DFT results

| Crystal | Symmetry | System | Theory | Remark | Result | lab value |
|---|---|---|---|---|---|---|
| W₂NiB₂(010) | Immm | 4.5 Å thick film | r²SCAN | - | surface energy 3.1 J/m2 | - |
| Ag₃AsO₄ (silver orthoarsenate) | P1̄ | S at the O position (SO) (2-fold site), substitution level 1/16 | HSE06 | - | calculated widest gap near the Fermi level 1.293 eV; calculated gap between filled and empty levels 1.293 eV | undoped Ag3AsO4 (P-43n): band gap 1.6 eV (powder) |
| CuO | P42/mmc | Ge substituting for O, 5% Ge | vdW-DF3-opt1 | - | density of states within about 0.4 eV of the Fermi level 0.506 states/eV per atom | - |
| Sc₂HfIr₂(112̄0) | P3̄m1 | 8.9 Å thick film | HSE06 | - | calculated band gap 0.0 eV | - |
| ScPt6In | P4/mmm | Al substituting for In, 1 in 4 | MACE-MPA-0 (machine-learned potential) | - | substitution energy -1.1 eV | - |
| delta′-Ti2N | I41/amd | Y substituting for Ti, 1 in 20 | vdW-DF2 | - | density of states within about 0.4 eV of the Fermi level 0.580 states/eV per atom | - |
| FeRhCo₂ | I4̄m2 | - | PBEsol | - | net moment 1.5 μB/atom | - |
| ZrNbSn | I4/mmm | (001) surface, 15.4 Å film | HSE06 | doubtful: it includes the strain energy of another functional's geometry | surface energy 1.3 J/m2 | - |
| Y₃IrAg₂(101̄0) | P3̄m1 | 12.8 Å thick film | r²SCAN | - | surface energy 1.1 J/m2 | - |
| Rb2Ni3S4 | Fmmm | (110) surface, 10.0 Å film | HISS | doubtful: it includes the strain energy of another functional's geometry | surface energy 1.2 J/m2 | - |
| TiRuCoAl | F-43m | - | PBEsol | - | shear modulus (Hill average) 125.7 GPa; Young's modulus (Hill average) 315.9 GPa; elastic constant C11 391.9 GPa; elastic constant C12 129.4 GPa; elastic constant C44 122.0 GPa; Poisson's ratio (Hill average) 0.257 | - |
| Nb₃W₂Mo(110) | P4mm | 6.8 Å thick film | HSE06 | doubtful: it includes the strain energy of another functional's geometry | surface energy 3.1 J/m2 | - |
| Ni3Au3Te8 | R-3m | Bi substituting for Au (6-fold site), 1 in 6 | HSE06 | - | density of states within about 0.4 eV of the Fermi level 0.443 states/eV per atom | - |
| MgCuInTe₃ | Cm | - | HSE06 | - | lattice constant a 14.83 Å; lattice constant b 4.476 Å; lattice constant c 6.309 Å; density 5.130 g/cm³; mean distance to the nearest neighbour 2.670 Å; β of the conventional cell 115.2 ° | - |
| KNaSmNbO5 | P4/nmm | neutral Na-on-K antisite, 36-atom cell | SCAN+rVV10 | - | net spin moment of the cell 20 μB; largest spin moment on one atom 4.952 μB | - |
| CaPt₂ZnSi | P4/nmm | neutral Pt-on-Si antisite defect (PtSi), 30-atom simulation cell | HSE06 | - | density of states within about 0.4 eV of the Fermi level 0.345 states/eV per atom | - |
| CaBiS₂Br(100) | C2/m | 13.2 Å thick film | LDA | - | ionization energy 5.8 eV | - |
| Al₂B₃As₃Sb₂ | Imm2 | - | PET-MAD-S 1.6 (machine-learned potential) | without LO-TO splitting | top optical phonon 623 cm-1 | - |
| CaLaNiCu(110) | Amm2 | 5.7 Å thick film | PBEsol | - | work function 2.5 eV | - |
| Sr₃Pt₄Zn₄ | C2/m | In at the Zn position (InZn) (4-fold site), substitution level 1/12 | PBEsol | - | density of states within about 0.4 eV of the Fermi level 0.375 states/eV per atom | - |
| MnAu2Sn6 | Immm | (001) surface, 7.1 Å film | PBEsol | - | calculated band gap 0.0 eV | - |
| Pd₄Zn₂GaSn | P4/mmm | neutral Zn monovacancy (VZn) (14-fold site), supercell size: 32 atoms, reference: pure elements | MACE-MPA-0 (machine-learned potential) | - | defect formation energy 0.5 eV | - |
| MgTe (magnesium telluride) | F4̄3m | Ga at the Mg position (GaMg), substitution level 1/16 | r²SCAN | - | calculated widest gap near the Fermi level 1.712 eV; calculated gap between filled and empty levels 0.259 eV | undoped MgTe (zincblende, F-43m): band gap 3.4 eV (direct, low temperature) |
| hexagonal perovskite rubidium cobalt trichloride(112̄0) | - | 13.8 Å thick film | r²SCAN+rVV10 | doubtful: the run may have ended in a false, metastable or unconverged electronic or spin state | ionization energy 5.7 eV | - |